Simulation summary

When Ce$_4$Os$_7$ in P$\bar{3}$m1 is calculated with r2SCAN meta-GGA (remark: the magnetic order is undecided), the largest atomic moment is 0.57 μB, the magnetisation is 0.06 T, the size of the spin polarisation at Fermi level is 46 % and the lead of parallel spins over the best other order is 2 meV per magnetic atom.

We ran r2SCAN meta-GGA on NbCu2Hg6 in Immm and found that its largest atomic moment is 0.47 μB, its magnetisation is 0.00 T, its size of the spin polarisation at Fermi level is 0.00 % and its lead of parallel spins over the best other order is -9 meV per magnetic atom.

We ran DFT (PBEsol) on RbSc8Cl8 in R-3m (remark: the magnetic order is undecided) and found that its largest atomic moment is 0.25 μB, its magnetisation is 0.11 T, its size of the spin polarisation at Fermi level is 76 % and its lead of parallel spins over the best other order is 0.0 meV per magnetic atom.

When Gd$_3$Lu$_4$ScH$_8$O$_8$ in P$\bar{4}$m2 is calculated with r2SCAN meta-GGA, the largest atomic moment is 6.84 μB, the magnetisation is 0.00 T and the lead of parallel spins over the best other order is -3 meV per magnetic atom.

When Mg3FeO4 in Pm-3m is calculated with HSE06 hybrid DFT (remark: the magnetic order is undecided), the largest atomic moment is 3.40 μB and the magnetisation is 0.00 T.

When CoNi$_8$Cu$_6$ in P$\bar{3}$m1 is calculated with r2SCAN meta-GGA (remark: the magnetic order is undecided), the largest atomic moment is 2.00 μB, the magnetisation is 0.54 T, the size of the spin polarisation at Fermi level is 62 % and the lead of parallel spins over the best other order is 0.0 meV per magnetic atom.

When NiSeO$_4$ in Cmcm is calculated with r2SCAN+rVV10, the largest atomic moment is 1.65 μB, the magnetisation is 0.00 T and the lead of parallel spins over the best other order is -22 meV per magnetic atom.

When Tl12Ru12O41 in P3m1 is calculated with r2SCAN meta-GGA (remark: the magnetic order is undecided), the largest atomic moment is 1.13 μB, the magnetisation is 0.00 T and the size of the spin polarisation at Fermi level is 0.00 %.

We ran r2SCAN+U on GdFe$_{15}$InSi$_{15}$O$_{48}$ in P1 and found that its largest atomic moment is 6.85 μB, its magnetisation is 0.35 T and its lead of parallel spins over the best other order is -4 meV per magnetic atom.

We ran r2SCAN meta-GGA on Mn$_2$Fe$_3$As$_4$ in P4$_2$/m and found that its largest atomic moment is 3.18 μB, its magnetisation is 0.00 T, its size of the spin polarisation at Fermi level is 0.00 % and its lead of parallel spins over the best other order is -42.2 meV per magnetic atom.

We ran r2SCAN meta-GGA on ScTaFe$_4$ in P$\bar{6}$m2 and found that its largest atomic moment is 2.55 μB, its magnetisation is 1.03 T, its size of the spin polarisation at Fermi level is 14 % and its lead of parallel spins over the best other order is 94 meV per magnetic atom. Experimentally, ScTaFe4 (alloy, P63/mmc) has an ordered moment of 0.32 μB (for Fe, 1.5 K, neutron powder diffraction).

We ran r2SCAN+rVV10 on CsPb$_{14}$GdS$_{16}$ in P4/mmm (remark: the magnetic order is undecided) and found that its largest atomic moment is 6.98 μB, its magnetisation is 0.10 T and its lead of parallel spins over the best other order is -2 meV per magnetic atom.

When CsGdF$_4$ in Cmcm is calculated with r2SCAN meta-GGA (remark: the magnetic order is undecided), the largest atomic moment is 6.82 μB, the magnetisation is 0.00 T and the lead of parallel spins over the best other order is 0.0 meV per magnetic atom.

We ran r2SCAN meta-GGA on Sc$_2$TaC$_3$ in P$\bar{3}$m1 (remark: the magnetic order is undecided) and found that its largest atomic moment is 0.17 μB, its magnetisation is 0.04 T, its size of the spin polarisation at Fermi level is 5 % and its lead of parallel spins over the best other order is 2 meV per magnetic atom.

We ran r2SCAN meta-GGA on Hf3TaMn3Fe5 in P3m1 and found that its largest atomic moment is 2.50 μB, its magnetisation is 0.97 T, its size of the spin polarisation at Fermi level is 24 % and its lead of parallel spins over the best other order is 9 meV per magnetic atom.

We ran r2SCAN meta-GGA on MgNiInRhO6 in R3 and found that its largest atomic moment is 1.01 μB, its magnetisation is 0.00 T, its size of the spin polarisation at Fermi level is 100 % and its lead of parallel spins over the best other order is 24 meV per magnetic atom.